Computed values

At the DFT-PBEsol level, PtPdSi in Amm2 (+3% axial strain along [100] at fixed cross-section) shows a calculated VBM–CBM gap of 0.00 eV.

According to DD-r2SCANH, xenon in P6_3/mmc (under 6 GPa pressure) has a calculated VBM–CBM gap of 9.14 eV. In the lab, Xe (solid) at ambient pressure shows a band gap of 9.28 eV (Wannier exciton series limit, exciton absorption spectra).

According to r2SCAN+D3(BJ), C5H4N2Se2 in P2_1/m (ε_biax = +1% in the (010) plane) has a calculated VBM–CBM gap of 0.00 eV.

At the DFT-HSE06 level, Mo4CuGeC2 in P-6m2 (cell parameters taken from Mo4AuGeC2) shows a calculated VBM–CBM gap of 0.00 eV.

At the rVV10+U level, Cd4MnS4Se in I-4 (FM state) shows a calculated VBM–CBM gap of 0.71 eV.

According to HSE06+D3(BJ), C4H10Se in P21 (at 4 GPa) has a calculated VBM–CBM gap of 4.40 eV.

At the DFT-r2SCAN level, Zr3Pd3Al2Ga in Amm2 (Amm2 order with 50% unlike pairs) shows a calculated VBM–CBM gap of 0.00 eV.

According to DFT-HSE06, Cu3Mo13 in Amm2 (+2.25% shear strain between [100] and [001]) has a calculated VBM–CBM gap of 0.00 eV.

According to DFT-HSE06, Pb4Hg4Se2Te3S3 in Pm has a calculated VBM–CBM gap of 0.00 eV.

At the DFT-r2SCAN level, LaFe2BiO6 in R-3 (remark: not the ground state) shows a calculated VBM–CBM gap of 1.07 eV. Measurements on LaFe2BiO6 (orthorhombic perovskite, Pnma) find a band gap of 2.17 eV (ceramic, UV-Vis-NIR diffuse reflectance).

According to DFT-HSE06, double perovskite barium zinc tungstate has a calculated VBM–CBM gap of 4.55 eV.

At the DFT-r2SCAN level, CdMnSi in P4/nmm (on the lattice of MgMnSi) shows a calculated VBM–CBM gap of 0.00 eV.

According to rev-vdW-DF2, Bi8Te3 in R-3m has a calculated VBM–CBM gap of 0.00 eV.

At the DFT-r2SCAN level, Y4SeO2 in R-3m (ε_biax = +0.5% in the (11-20) plane) shows a calculated VBM–CBM gap of 0.00 eV.

At the PBEsol+D3(BJ) level, C12H4N2O2 in P-1 shows a calculated VBM–CBM gap of 0.21 eV.

According to HSE06+D3(BJ), Pt3SSe5 in P31m has a calculated VBM–CBM gap of 0.17 eV.

At the DFT-HSE06 level, Co6IrGe4 in P3m1 shows a calculated VBM–CBM gap of 0.00 eV.

At the DFT-HSE06 level, In3GaAl2Sb5P in Cm (cell parameters taken from In3GaAl2As5P) shows a calculated VBM–CBM gap of 1.25 eV.

At the DD-r2SCANH level, BaBiPO6 in P312 shows a calculated VBM–CBM gap of 3.68 eV.

According to DFT-HSE06, zinc-blende SiGe in F-43m (+2% axial strain along [001] at fixed cross-section) has a calculated VBM–CBM gap of 1.04 eV. When Si0.5Ge0.5 (alloy, amorphous) is measured, the optical gap is 1.43 eV (film, hydrogenated a-Si,Ge:H, about 50 at.% Ge, magnetron sputtered, Tauc plot).

According to HSE03, CsPbH in P21/m has a calculated VBM–CBM gap of 0.54 eV.

At the M05 level, Al3B2Sb3As2 in R3m (remark: doubtful: the k-mesh, or the interpolation on it, may be too coarse) shows a calculated VBM–CBM gap of 0.79 eV.

According to evGW0@r2SCAN, MgZn3STe3 in Amm2 (+1% axial strain in the [100] direction) has a calculated VBM–CBM gap of 1.82 eV.

At the LC-ωPBE level, C7H9NO6S in P-1 (under 1 GPa pressure) shows a calculated VBM–CBM gap of 9.23 eV.